DFT results

crystal	space group	system	experiment	theory	remark	result
rhombohedral Cd₆S₅Te	R3	+0.5% uniaxial strain along [1-100]	-	r2SCAN	-	CBM effective mass 0.14 mₑ
tetragonal HfTiPd₄	P4₂/mmc	-	-	r2SCAN	-	mean atomic volume 16.0 A^3/atom
rhombohedral NaZnF₃ (sodium zinc fluoride)	R3c	-	NaZnF3 (Pnma): bulk modulus 64.98 GPa (powder, synchrotron X-ray diffraction in a diamond anvil cell)	PET-MAD-S 1.6 (machine-learned potential)	-	bulk modulus B_0 79 GPa
tetragonal Y₂Zn₂In	P4/mbm	-	-	r2SCAN-L	doubtful: it includes the strain energy of another functional's geometry	heat of formation -0.47 eV atom⁻¹
tetragonal Cd₂HgS₃	I4/mmm	-	-	SevenNet-l3i5 (machine-learned potential)	-	mean atomic volume 21.2 A^3/atom
hexagonal PtAs	P6₃/mmc	-	-	r2SCAN+SOC	-	mean atomic volume 17.8 A^3/atom
tetragonal CaAuCd₃	I4mm	-	-	vdW-DF3-opt2	-	near-Fermi-level density of states (DOS, window half-width ≈ 0.2 eV) 0.469 states/eV per atom
triclinic AgCu₂PTe₄	P1	-	-	PET-OMat-S (machine-learned potential)	-	mean atomic volume 27.5 A^3/atom
orthorhombic Zn₆SSe₂Te₃	Aem2	-	-	Stillinger-Weber (force field)	-	bulk modulus B_0 80 GPa
monoclinic Y₄CoPtPd	P2/m	-	-	r2SCAN	-	ρ 7.476 g cm⁻³; avg. NN distance r_NN 2.925 Å; a 8.357 Å; unit-cell edge length b 4.821 Å; unit-cell edge length c 8.383 Å; angle β between the conventional lattice vectors a and c 109.6 °
Ag2B2S2TeSe	C2	-	-	PBEsol	without LO-TO splitting	ω_max(Γ) 670 1/cm
tetragonal Sr₄SSe₃	P4/mmm	-	-	r2SCAN-L	doubtful: it includes the strain energy of another functional's geometry	heat of formation -2.29 eV atom⁻¹